monoclinic Li₂MgI₄ (No. 12); hybrid DFT (HSE06) (remark: without LO-TO splitting); maximum zone-center phonon frequency (no LO-TO splitting): 314 cm-1
InSb-IV (No. 63), ε_[100] = +2.4%, uniaxial; PET-OMat-S (machine-learned potential) (remark: doubtful: it relaxed to a cell whose proportions differ from the given one's by over 8%; without LO-TO splitting); maximum zone-center phonon frequency (no LO-TO splitting): 145 cm-1 [measured: unstrained InSb (zincblende, F-43m): highest zone-centre phonon 179.6 cm⁻¹ (300 K, polarized micro-Raman)]